Computed values

* BiVO4 (space group P21/m): r²SCAN atomic volume 13.4 A^3/atom [experimental value: BiVO4 (Pbcn): volume = 13.44 Å³/atom (diffraction)]
* Cu3As2 (space group Ibam, orthorhombic): r²SCAN+rVV10 total magnetic moment per atom 0.00 μB/atom
* ZnWSiN4 (space group R3, rhombohedral): r²SCAN heat of formation -0.67 eV/atom
* Cr4Si3 (space group P2/m, monoclinic): r²SCAN ρ 5.61 g/cm³, formation energy with respect to competing phases 44 meV atom⁻¹, cohesive energy 4.17 eV/atom, electronic DOS g(E_F) 0.48 per eV per atom
* NaNbTe2 (space group R-3m, rhombohedral): r²SCAN max. atomic moment 1.26 Bohr magnetons, J_s 0.00 T, modulus of the electron spin polarization P(E_F) 0.00 %
* MnSnS2 (space group Pmn21): r²SCAN+rVV10 ρ 4.32 g/cm³, formation energy with respect to competing phases 17 meV atom⁻¹, cohesive energy 4.07 eV/atom
* Mn2IrPt (space group P4/mmm, tetragonal): r²SCAN total magnetic moment per atom 0.00 μB/atom
* InIr2O6 (space group P2_1/m, monoclinic): r²SCAN ρ 9.56 g/cm³, formation energy with respect to competing phases 88 meV atom⁻¹, cohesive energy 4.80 eV/atom